Simulation summary

SrCaBr2 (R-3m), +3% uniaxial strain along [1-100] by r2SCAN -> c lattice constant 29.04 Å, volumetric mass density 2.911 g/cm^3, mean nearest-neighbor separation 3.080 Å, shortest Br–neighbor distance in the first coordination shell 3.048 Å, longest Br–neighbour distance in the first coordination sphere 3.173 Å, mean lateral strain ε$_{lat}$ -0.689 %
V2MoO8 (Cmm2) by r2SCAN (remark: doubtful: two programs disagree under PBEsol) -> c lattice constant 4.145 Å; vs observed: a = 3.62, b = 19.4, c = 4.13 Å (diffraction, on the paper's own axes)
AgSc$_{2}$AsSe$_{2}$ (I$\bar{4}$m2), +1% uniaxial strain along [100] by r2SCAN -> c lattice constant 17.72 Å, volumetric mass density 4.287 g/cm^3, mean nearest-neighbor separation 2.601 Å, shortest As–neighbor distance in the first coordination shell 2.638 Å, longest As–neighbour distance in the first coordination sphere 2.641 Å, mean lateral strain ε$_{lat}$ -0.449 %
Cr$_{3}$N$_{2}$ (R$\bar{3}$m), -2.4% uniaxial strain along [1-100] by r2SCAN -> c lattice constant 21.57 Å, volumetric mass density 7.101 g/cm^3, mean nearest-neighbor separation 1.954 Å, shortest N–neighbor distance in the first coordination shell 1.941 Å, longest N–neighbour distance in the first coordination sphere 2.020 Å, mean lateral strain ε$_{lat}$ 0.541 %
AuCuF6 (R-3) by r2SCAN -> c lattice constant 13.70 Å, volumetric mass density 5.547 g/cm^3, mean nearest-neighbor separation 1.951 Å, shortest Cu–neighbor distance in the first coordination shell 1.943 Å, longest Cu–neighbour distance in the first coordination sphere 1.943 Å
barium dioxide (Cmcm), -1.2% uniaxial strain along [010] by PBEsol -> c lattice constant 5.163 Å, volumetric mass density 4.731 g/cm^3, mean nearest-neighbor separation 1.852 Å, shortest O–neighbor distance in the first coordination shell 1.475 Å, longest O–neighbour distance in the first coordination sphere 1.475 Å; vs observed: unstrained BaO2 (tetragonal, I4/mmm): density = 5.43 g/cm³
La2NiP2 (I4/mmm), +1.5% biaxial strain in the (100) plane by r2SCAN -> c lattice constant 14.16 Å, volumetric mass density 5.208 g/cm^3, mean nearest-neighbor separation 2.444 Å, shortest La–neighbor distance in the first coordination shell 2.896 Å, longest La–neighbour distance in the first coordination sphere 2.997 Å, strain component in the direction normal to (100) -0.803 %
GaAl2NP2 (P3m1), +0.5% biaxial strain in the (0001) plane by HSE06 (remark: doubtful: the cell may not be fully relaxed) -> c lattice constant 8.992 Å, strain component in the direction normal to (0001) -0.134 %